Simulation summary

Crystal  Space group  Case  Method  Remark  Net magnetic moment [μB per atom]  experiment
V2CrS4Se2  P3m1, #156  +0.75% (0001) biaxial strain  rev-vdW-DF2  -  0.16  -
NiBi2O6  P42/mnm, #136  antiferromagnetic order between adjacent (001) planes  GGA-PBEsol  -  0.00  -
AlVTa2O8  I-4, #82  -  GGA-PBEsol  -  0.17  -
Cs2NaVI6  P-3m1, #164  [1-100]–[0001] shear strain: +4.5%  r²SCAN+SOC  -  0.20  -
CoPt2Ni9  P4/mmm, #123  uniaxial [100] strain of -1.6%  r²SCAN  -  0.79  -
Fe2Co2Cu5Au3  Cm, #8  -1% (001) biaxial strain  HSE  -  0.87  -
V3HfCN3  P4/mmm, #123  -  PBEsol+SOC  -  0.00  -
cerium(III) oxyfluoride  P4/nmm, #129  -  GGA-PBEsol  -  0.27  -
NpS  Fm-3m  -  LDA  -  1.77  -
GaMnIr2  P4/mmm  spins parallel  LDA  -  1.00  -
Ta2TiWCo8  P-4m2, #115  under an applied pressure of 4 GPa  GGA-PBEsol  -  0.15  -
WCo3  R-3m, #166  -  BEEF-vdW  -  0.23  -
cerium fluorosulfide  P4/nmm, #129  -  GGA-PBEsol  -  0.30  -
Rb2RuF6  P-3m1, #164  constrained to the Cs2RuF6 lattice  HSEsol  -  0.22  -
CoNi2Sn  P4/mmm, #123  -  v2-sregTM  -  0.30  -
Pd2Au3CoIn3  P-62m, #189  under an applied pressure of 5 GPa  r²SCAN  -  0.19  -
Cs2UI6  P-3m1  -  PBEsol+SOC  -  0.18  -
FePd2Se2  Ibam, #72  uniaxial [010] strain of -2.4%  GGA-PBEsol  -  0.00  -
PtPd3Ni4  I4/mmm  -3% biaxial strain in the (001) plane  PBEsol+SOC  -  0.48  -
TiMnCoGa  F-43m, #216  -1.6% (001) biaxial strain  PBEsol+SOC  -  0.23  -
Mn2IrCo3Ga2  P-4m2  -  r²SCAN  -  1.13  -
UPSe  P4/nmm, #129  uniaxial [001] strain of +0.8%  r²SCAN  -  0.83  unstrained UPSe (I4/mmm): saturation moment per atom = 0.3433 μB (5 K, spontaneous moment from easy-axis magnetisation)
H4CuO2Cl2  Pmna  -  PBEsol+D3(BJ)  -  0.11  -
Cu2InMnSe4  I-42m, #121  -  MS-PBEl  -  0.50  -
CuFeBr2I2  P1, #1  -1% (001) biaxial strain  HSE  -  0.00  -
NiCu  P3m1, #156  under an applied pressure of 2 GPa  WC  -  0.20  -
C14H16Cu2N8S4  P-1, #2  under an applied pressure of 1 GPa  HSE06+D3(BJ)  -  0.05  -
Pb2FeNbO6  Fm-3m, #225  uniaxial [110] strain of +2.4%  r²SCAN  not the ground state  0.50  -
Fe2Pt5Ni3  C2/m, #12  -  GGA-PBEsol  -  0.97  -
Pt3Co7  Amm2, #38  -  GGA-PBEsol  -  1.28  -
LiFeHfSnO6  R3, #146  constrained to the LiFeHfTiO6 lattice  GGA-PBEsol  -  0.50  -
V4Se7S  P3m1, #156  antiferromagnetic order between adjacent (0001) planes  rVV10  -  0.00  -